Computed values

Ca3ZnO4 [Pm-3m] | MACE-MPA-0 (machine-learned potential) | average volume per atom: 13.2 Å3/atom
Co5PdNi [No. 8], (001)-plane biaxial strain: +1% | EAM (force field) | average volume per atom: 11.8 Å3/atom
Ti2Te3 [P-31c], +0.8% uniaxial strain along [0001] | PBEsol | average volume per atom: 23.8 Å3/atom
Fe3Co3PtNi5 [No. 6], -2.4% uniaxial deformation along [001] | EAM (force field) | average volume per atom: 11.2 Å3/atom
CaF2 [Pnma] | PET-OMAD-S (machine-learned potential) | average volume per atom: 12.2 Å3/atom; vs measured: CaF2 (Fm-3m): volume 13.50 Å³/atom (100 K, diffraction)
Sn5Si [No. 164] | r2SCAN | average volume per atom: 32.6 Å3/atom
TaTe4 [P4/mcc], -3.6% biaxial strain in the (001) plane | r2SCAN | average volume per atom: 28.5 Å3/atom; vs measured: unstrained TaTe4 (P4cc): volume 28.89 Å³/atom (diffraction)
BaSnO2S [No. 123] | PBEsol | average volume per atom: 17.8 Å3/atom